Simulation summary

At the DFT-LDA level, Hf1 O8 Ti2 Zr1 (P2, #3) shows a calculated minimum direct band gap of 2.715 eV.
According to rigid-ion Morse (force field), Ge1 Mg2 O6 Si1 (R3, #146) has a lowest zone-center optical phonon frequency (negative if imaginary) of 200.2 1/cm.
At the HSE06@PBE level, Mg1 S1 (P6_3mc, #186) shows a calculated VBM–CBM gap of 4.50 eV.
At the PBE+U level, GeZr2O6 (C222) shows a relative permittivity εr (electronic contribution, averaged over directions) of 2.760 and an orientationally averaged refractive index in the long-wavelength limit of 1.661.
According to DFT-LDA, TaGa3 (I4/mmm) has a volume per atom of 15.1 A^3/atom. Experiment gives TaGa3 (I4/mmm) a volume of 16.05 Å³/atom (diffraction).
According to PET-OMat-S (machine-learned potential), CuAu-ordered Ga2AsSb (remark: without LO-TO splitting) has a maximum zone-center phonon frequency (no LO-TO splitting) of 231 1/cm.
At the HSE03 level, Ge1 O8 Pb2 Si1 (Cmm2, #35) (with the lattice vectors of Sn2GeSiO8) shows a calculated minimum direct band gap of 1.888 eV.
At the DFT (PBEsol) level, Fe1 Nb1 Sb1 (F-43m, #216) shows a lowest zone-center optical phonon frequency (negative if imaginary) of 212.5 1/cm.
At the r2SCAN meta-GGA level, Ba2TiPbO6 (Amm2) (+3% biaxial strain in the (001) plane) shows a distance from Ba to its farthest first-shell neighbor of 3.084 Å and an out-of-plane strain ε⊥ for the (001) orientation of -1.914 %.
According to DFT (PBE), WMoO6 (P21) (remark: doubtful) has a conduction-band effective mass of 0.49 mₑ.
According to PBE+D4, Mg7Li (P-6m2) has a DOS near EF (about ±0.2 eV) of 0.387 states/eV per atom.
At the DFT (PBE) level, Hf1 O4 Zr1 (Pc, #7) shows an avg. NN distance at the Zr site (5 neighbors) of 2.129 Å.